Calculated properties

formula; symmetry; system; expt.; theory; remark; average volume per atom [A^3/atom]
zinc tin diphosphide; P-4m2; -; -; LDA; -; 21.6
Rh-Cd compound Rh5Cd; P4/mmm; +2.4% uniaxial strain along [110]; -; HSE06; -; 14.5
B1 magnesia; -; -; volume = 9.35 Å³/atom (300 K, diffraction); HSE06; -; 9.3
ThCr2Si2-type SrCo2Si2; I4/mmm; -; -; SOGGA; -; 15.7
Y3Sb2Se; C2/m; -; -; HSE12s; -; 27.7
NaInSnF6 (sodium indium tin fluoride); P312; -; -; LDA+U; doubtful: it relaxed to a cell whose proportions differ from the given one's by over 8%; 16.2
Au-Zn-Ga compound AuZn2Ga; P4/mmm; -; -; HISS; -; 16.0
scheelite-type scandium orthovanadate; -; -0.75% biaxial strain in the (001) plane; unstrained ScVO4 (I41/amd): volume = 11.72 Å³/atom (diffraction); PBEsol+U; -; 10.3